First-principles data

Within HSEsol, a nanosheet of CdCaI₄ (space group #12) (2 layers) is found to have a conduction band minimum below the vacuum level of 3.9 eV. A substitutional Mg impurity at the Li site (Mg(Li)) in LiO₈ (space group #2) (1 in 4) was studied in HSE06+D3(BJ) (remark: doubtful: a missing or small moment may come from starting with too little spin, or none), where its mean density of states in a window of roughly ±0.4 eV centred on E_F equals 0.182 states/eV per atom. A nanosheet of SrGe₂I₆ was studied in GAM, where its valence band maximum below the vacuum level equals 5.9 eV. Rb₂TeCl₄I₂ (space group #87) was studied in LDA, where its formation enthalpy equals -1.6 eV atom⁻¹. Within HSE06+D3, a nanosheet of CuC₄NH₃I (space group #2) (2 layers) is found to have a theoretical smallest direct gap of 1.895 eV. As measured, bulk CuC4NH3I (P-1) has a band gap of 2.28 eV (powder, diffuse reflectance). Within vdW-DF-cx, IrRu₂ (10-10) (space group #164) (9.4 Å film) is found to have a theoretical E_g of 0.0 eV. chalcopyrite copper indium sulfide was studied in r2SCAN0, where its theoretical largest gap near E_F equals 2.260 eV and its theoretical electronic gap between occupied and empty levels equals 2.260 eV. Measurements on it find a band gap of 1.5 eV (optical absorption and thermoreflectance). MnWVTi (space group #216) was studied in MACE-MPA-0 (machine-learned potential), where its polycrystalline longitudinal elastic wave velocity v_l equals 5.377 km s⁻¹, its shear sound speed (polycrystalline) equals 2.507 km s⁻¹ and its elastic Debye temperature θ_D equals 348.3 K. Within HSE, Rh₃Ti₂ (0 0 1) (space group #139) (14.9 Å film) is found to have a theoretical E_g of 0.0 eV. Within optB86b-vdW, Sn₂HfMg (10-10) (space group #166) (5.7 Å film) is found to have a theoretical E_g of 0.0 eV. A neutral vacant At site (Va(At)) in AlSeAt (space group #12) (36-atom cell) was studied in LDA, where its total spin magnetic moment of the cell equals 1 μB and its largest local magnetic moment (spin contribution) equals 0.700 μB. Within r²SCAN, the (100) surface of CsAg3Se2 (space group C2/m) (15.2 Å film) is found to have a surface energy of 0.4 J/m^2.